According to DFT (PBEsol), Ti$_{2}$Ag(110) surface (space group I4/mmm) (slab thickness = 10.4 Å) has an E$_{vac}$ − E$_{F}$ of 3.91 eV.

At the DFT (PBEsol) level, the (111) surface of L12 Ni3Mn (space group Pm-3m) (8.1 Å film) shows an E$_{vac}$ − E$_{F}$ of 4.94 eV.

At the DFT (PBEsol) level, WMo(010) surface (space group Cmmm) (slab thickness = 8.9 Å) shows an E$_{vac}$ − E$_{F}$ of 4.85 eV.

At the DFT (PBE) level, the (010) surface of TiSi (space group Cmmm) (10.3 Å film) shows an E$_{vac}$ − E$_{F}$ of 3.64 eV.

At the DFT (r2SCAN) level, a (001)-oriented surface of elemental iron (Fe) (space group Fm$\bar{3}$m) (slab thickness = 3.4 Å) shows an E$_{vac}$ − E$_{F}$ of 4.98 eV. In experiments on Fe (Im-3m), the work function is 4.67 eV ((001) face).

At the DFT (r2SCAN) level, the (11-20) surface of TiTaRu4Al2 (space group R-3m) (4.3 Å film) shows an E$_{vac}$ − E$_{F}$ of 4.65 eV.

At the r²SCAN+rVV10 level, a (11$\bar{2}$0)-oriented surface of chromium mononitride (CrN) (space group P$\bar{6}$m2) (slab thickness = 8.0 Å) (remark: doubtful) shows an E$_{vac}$ − E$_{F}$ of 4.27 eV.

At the DFT (r2SCAN) level, the (110) surface of TiVGe2Si2 (space group F222) (8.2 Å film) shows an E$_{vac}$ − E$_{F}$ of 4.12 eV.

According to DFT (LDA), AuCdSb(110) surface (space group F$\bar{4}$3m) (slab thickness = 11.8 Å) has an E$_{vac}$ − E$_{F}$ of 4.66 eV.

At the DFT (PBE) level, Mg$_{3}$Ru$_{2}$(001) surface (space group P4$_{1}$32) (slab thickness = 3.4 Å) shows an E$_{vac}$ − E$_{F}$ of 3.35 eV.

According to WC, an isolated sheet of HfSnS$_{2}$Se$_{2}$ has an E$_{vac}$ − E$_{F}$ of 6.19 eV.

At the DFT (PBE) level, RuCoNi(11$\bar{2}$0) surface (space group P3m1) (slab thickness = 5.2 Å) shows an E$_{vac}$ − E$_{F}$ of 4.45 eV.

At the DFT (LDA) level, a sheet of WTe2 (space group Pmn21) (1 layer) shows an E$_{vac}$ − E$_{F}$ of 4.64 eV. In experiments on WTe2 (Pmn21), the work function is 4.9 eV ((001) face, laser ARPES).

According to DFT (PBE), W$_{3}$Ge$_{2}$Si$_{4}$(100) surface (space group C2/m) (slab thickness = 4.0 Å) has an E$_{vac}$ − E$_{F}$ of 4.51 eV.

At the DFT (LDA) level, the (010) surface of NiAuSn8 (space group C222) (17.5 Å film) shows an E$_{vac}$ − E$_{F}$ of 4.17 eV.

According to PBE+D3, KSb(010) surface (space group P2$_{1}$/c) (slab thickness = 17.7 Å) has an E$_{vac}$ − E$_{F}$ of 3.17 eV.